DFT results

1. orthorhombic NbLu3O7 (Cmcm): DFT-HSE06 volume 12.6 Å³ per atom
2. rhombohedral Hf3Ge3N8 (R-3m), -1.5% biaxial strain in the (11-20) plane: DFT-r2SCAN static dielectric constant 23.1
3. TaRh (P4/mmm): OFR2 volume 15.5 Å³ per atom
4. cubic ordered Ge0.125Si0.875 (P-43m), +1.2% uniaxial strain along [111]: GLLB-SC calculated band gap 0.68 eV
5. Hf2GeS4Se2 (Cm): N12 mean electron effective mass 0.76 electron masses
6. tetragonal ZnFe2Ti3 (P4/mmm): DFT-PBEsol volume 13.2 Å³ per atom
7. Na2ZnHfSeS3 (Cm): DFT-PBEsol (remark: doubtful) hole mass (harmonic mean over directions) 1.300 m_e
8. orthorhombic GaY (Cmcm): HSE12s density of states within about 0.4 eV of the Fermi level 0.601 states/eV per atom
9. Cu2MgGeS2Te2 (Fmm2), on the lattice of Cu2CdGeS2Te2: DFT-PBEsol lowest optical phonon at the zone centre (negative if imaginary) 52.22 cm⁻¹
10. trigonal WTiSe2Te2 (P3m1), on the lattice of NbWSe2Te2: rVV10 lowest optical phonon at the zone centre (negative if imaginary) 19.51 cm⁻¹
11. BaSr2NiO4 (C2/c), at 2.5 GPa: DFT-r2SCAN largest spin moment on one atom 1.363 μB
12. AlInW2O8 (P-3m1): PET-OMat-S (machine-learned potential) (remark: without LO-TO splitting) highest zone-center phonon frequency 986 cm⁻¹
13. orthorhombic Ti2ZrN (Cmmm): DFT-PBEsol formation energy -1.11 eV per atom
14. cubic AlGaCu (F-43m): DFT-r2SCAN formation energy -0.17 eV per atom
15. tetragonal Ga3Ru (P42/mnm): DFT-r2SCAN highest zone-centre vibration of the computed cell 315.2 cm⁻¹
16. orthorhombic LiPd5 (Cmmm): r2SCAN+rVV10 formation energy -0.15 eV per atom
17. trigonal Cu4SSeTe2 (P3m1), +1% biaxial strain in the (10-10) plane: MACE-MPA-0 (machine-learned potential) energy relative to the unstrained cell 0.780 meV/atom, mean in-plane stress, positive in tension 0.561 GPa
18. trigonal B3As2N (P3m1): DFT-PBEsol formation energy 0.13 eV per atom
19. trigonal ZnHgCd2S4 (P3m1): DFT-r2SCAN lowest optical phonon at the zone centre (negative if imaginary) 23.89 cm⁻¹, mean lattice thermal conductivity at 300 K 2.204 W/(m K), lattice thermal conductivity across the c axis at 300 K 2.644 W/(m K), lattice thermal conductivity along the c axis at 300 K 1.325 W/(m K), mean lattice thermal conductivity at 300 K with a single isotope of each element 2.245 W/(m K)
20. layered LiCoO2 (R-3m), +2.4% uniaxial strain along [1-100]: SCAN+rVV10 volume 8.0 Å³ per atom [measured: unstrained LiCoO2 (R-3m): volume = 8.04 Å³/atom (298 K, diffraction)]
21. tetragonal YSi2NbO8 (I-4m2): DFT-r2SCAN bulk modulus 213 GPa
22. TiNbGaAl (Pmmm), -1% biaxial strain in the (100) plane: DFT-HSE06 lowest optical phonon at the zone centre (negative if imaginary) 167.0 cm⁻¹
23. trigonal BeBaSbH (P3m1): DFT-r2SCAN volume 21.4 Å³ per atom
24. β-BeO, +1.5% uniaxial strain along [100]: r2SCAN+D3(BJ) energy relative to the unstrained cell 1.405 meV/atom, uniaxial stress, positive in tension 4.301 GPa